DFT results

We ran HSE on a neutral Se vacancy (next to 1 Mo and 2 W) in W3MoS4Se4 (Pmm2, orthorhombic) (24-atom simulation cell) (remark: doubtful: the step to a band edge, which was taken from another method's bands, may not hold here) and found that its calculated widest gap near the Fermi level is 1.135 eV and its calculated gap between filled and empty levels is 1.135 eV.

We ran PBE0 on a neutral Bi antisite on the Sb site in SnBiSbTe4 (R3m, rhombohedral) (28-atom simulation cell) and found that its calculated widest gap near the Fermi level is 1.077 eV and its calculated gap between filled and empty levels is 1.077 eV.

We ran HSEsol on a neutral In vacancy in InGaZnO4 (R3m, rhombohedral) (28-atom simulation cell) and found that its calculated widest gap near the Fermi level is 1.625 eV, its calculated gap between filled and empty levels is 0.000 eV, its net spin moment of the cell is 3 μB and its largest spin moment on one atom is 0.535 μB. Measurements on undoped InGaZnO4 (R-3m) find a band gap of 3.5 eV (single crystal).

When a Cl-for-F substitution in Ca3PbF8 (Pm-3m, cubic) (substituted fraction x = 1/16) is calculated with GGA-PBE, the calculated widest gap near the Fermi level is 4.940 eV and the calculated gap between filled and empty levels is 4.940 eV.

When a Sc-for-Zr substitution in ZrGeO4 (I-4m2, tetragonal) (substituted fraction x = 1/5) is calculated with HSEsol, the calculated widest gap near the Fermi level is 4.355 eV, the calculated gap between filled and empty levels is 0.000 eV, the net spin moment of the cell is 1 μB and the largest spin moment on one atom is 0.163 μB.

We ran PBE0@PBE on WMoS4 (R3m) and found that its calculated widest gap near the Fermi level is 1.979 eV and its calculated gap between filled and empty levels is 1.979 eV. Experiment gives Mo0.5W0.5S2 (R3m) an optical gap of 1.87 eV (nanostructure, 1 layer, 295 K, reflectance contrast).

When neutral O in an interstitial position in MgGeN2 (P3m1, trigonal) (+1.6% biaxial strain in the (0001) plane of the ordered structure, 36-atom supercell) is calculated with HSE06+D3(BJ), the calculated widest gap near the Fermi level is 1.482 eV and the calculated gap between filled and empty levels is 1.482 eV. Experiment gives MgGeN2 (Pna21) a band gap of 4.28 eV (film, optical transmittance).

We ran LDA on a Sn-for-P substitution in LiPF6 (R-3, rhombohedral) (ε_biaxial = +3%, strain plane (0001) in the ordered-cell basis, doping level 1/4) and found that its calculated widest gap near the Fermi level is 5.971 eV and its calculated gap between filled and empty levels is 0.000 eV.

We ran GGA-PBE on a freestanding sheet of BiSbSeTe2 and found that its calculated widest gap near the Fermi level is 0.703 eV and its calculated gap between filled and empty levels is 0.703 eV.

When a neutral O vacancy (site 3 of 4) in Y2TaNbO8 (C2) (24-atom cell) is calculated with PBE0@PBE, the calculated widest gap near the Fermi level is 3.405 eV and the calculated gap between filled and empty levels is 2.748 eV.

When In2AlPAs2 (Cm) is calculated with optB88-vdW, the calculated widest gap near the Fermi level is 0.380 eV and the calculated gap between filled and empty levels is 0.380 eV.

When NiAs-type MgTe is calculated with LDA, the calculated widest gap near the Fermi level is 0.751 eV and the calculated gap between filled and empty levels is 0.751 eV. As measured, MgTe (phase not stated) has a band gap of 3.6 eV.

We ran GGA-PBE on ordered Ga0.5Al0.5N (Cm, monoclinic) and found that its calculated widest gap near the Fermi level is 2.814 eV and its calculated gap between filled and empty levels is 2.814 eV.

We ran HSEsol on In3P2As (Imm2, orthorhombic) and found that its calculated widest gap near the Fermi level is 0.954 eV and its calculated gap between filled and empty levels is 0.954 eV.

We ran PW91 on a neutral N vacancy (next to 6 Sc) in Sc2InN3 (P-3m1, trigonal) (24-atom simulation cell) and found that its calculated widest gap near the Fermi level is 0.379 eV and its calculated gap between filled and empty levels is 0.000 eV.

When GaAl5As6 (Pmm2, orthorhombic) is calculated with PBE+D3(BJ), the calculated widest gap near the Fermi level is 1.434 eV and the calculated gap between filled and empty levels is 1.434 eV.

When C substituting for N in Ge2SiN4 (I-42d) (1 in 16) is calculated with HSE06@PBE (remark: doubtful), the calculated widest gap near the Fermi level is 2.256 eV.

When a Ge-for-Fe substitution (site 2 of 2) in SrFe2P4O14 (P-1, triclinic) (substituted fraction x = 1/4) is calculated with r²SCAN+rVV10 (remark: not the ground state), the calculated widest gap near the Fermi level is 1.623 eV and the calculated gap between filled and empty levels is 0.000 eV.

When In3Al3PAs5 (Pmm2, orthorhombic) is calculated with PBE+D3, the calculated widest gap near the Fermi level is 0.518 eV and the calculated gap between filled and empty levels is 0.518 eV.

When MgCl2 (P4_2/mnm, tetragonal) (-1% biaxial strain in the (001) plane) is calculated with HSE06@PBE, the calculated widest gap near the Fermi level is 5.984 eV and the calculated gap between filled and empty levels is 5.984 eV. Experiment gives unstrained MgCl2 (R-3m) a band gap of 7.5 eV (estimated from Cl K X-ray emission and absorption spectra).

When a neutral O vacancy in HfSiO4 (I-4m2) (under +1% of biaxial strain in the (001) plane (on the ordered crystal's own axes), 24-atom cell) is calculated with PBE0@PBE, the calculated widest gap near the Fermi level is 5.334 eV and the calculated gap between filled and empty levels is 5.334 eV. As measured, undoped HfSiO4 (amorphous) has a band gap of 6.0 eV.

When ζ-Nb2O5 is calculated with HSE06@PBE, the calculated widest gap near the Fermi level is 4.507 eV and the calculated gap between filled and empty levels is 4.507 eV. As measured, Nb2O5 (phase not stated) has a band gap of 3.48 eV.

When a Si-for-Sn substitution (site 2 of 2) in ZrSn3O8 (Immm, orthorhombic) (substituted fraction x = 1/6) is calculated with HSE06@PBE, the calculated widest gap near the Fermi level is 3.529 eV and the calculated gap between filled and empty levels is 3.529 eV.

We ran GGA-PBEsol on a Se-for-N substitution (next to 3 In and 3 Sc) in Sc4In3N7 (P-1, triclinic) (substituted fraction x = 1/14) and found that its calculated widest gap near the Fermi level is 1.256 eV and its calculated gap between filled and empty levels is 0.000 eV.

We ran HSEsol on a neutral Se vacancy in Sc2O2Se (I4/mmm) (45-atom cell) and found that its calculated widest gap near the Fermi level is 1.782 eV and its calculated gap between filled and empty levels is 0.000 eV.

When a vanadium-for-Sn substitution in Cd2Sn2GeO8 (P-1, triclinic) (substituted fraction x = 1/4) is calculated with HSE (remark: doubtful), the calculated widest gap near the Fermi level is 2.629 eV.

When a neutral Se antisite on the Mo site (site 4 of 4) in ordered MoSe1.25S0.75 (P1, triclinic) (24-atom simulation cell) is calculated with GGA-PBE, the calculated widest gap near the Fermi level is 0.420 eV and the calculated gap between filled and empty levels is 0.000 eV.

When defect chalcopyrite CdGa2Se4 (+3% biaxial strain in the (001) plane) is calculated with PBE0@PBE, the calculated widest gap near the Fermi level is 2.941 eV and the calculated gap between filled and empty levels is 2.941 eV. Experimentally, unstrained CdGa2Se4 (I-4) has a band gap of 2.43 eV (single crystal, photoelectric measurements).

We ran GGA-PBE on a Zn-for-Ga substitution in 2H-CuGaO2 (12.5% Zn doping) and found that its calculated widest gap near the Fermi level is 0.766 eV and its calculated gap between filled and empty levels is 0.000 eV. In experiments on undoped CuGaO2 (delafossite), the optical gap is 3.6 eV (direct absorption edge).

When a neutral N vacancy (site 2 of 8) in Zn4Si3GeN8 (P1, triclinic) (32-atom simulation cell) is calculated with LDA, the calculated widest gap near the Fermi level is 1.851 eV and the calculated gap between filled and empty levels is 0.032 eV.

When cubic spinel Ge3N4 is calculated with HSE06+D3(BJ), the calculated widest gap near the Fermi level is 3.420 eV and the calculated gap between filled and empty levels is 3.420 eV.

When a neutral Nb vacancy in YNbO4 (P2/c) (24-atom cell) is calculated with HSEsol, the calculated widest gap near the Fermi level is 1.574 eV, the calculated gap between filled and empty levels is 0.144 eV, the net spin moment of the cell is 5 μB and the largest spin moment on one atom is 0.820 μB. In the lab, undoped YNbO4 (monoclinic fergusonite, C2/c) shows a band gap of 4.55 eV (powder, UV-vis diffuse reflectance).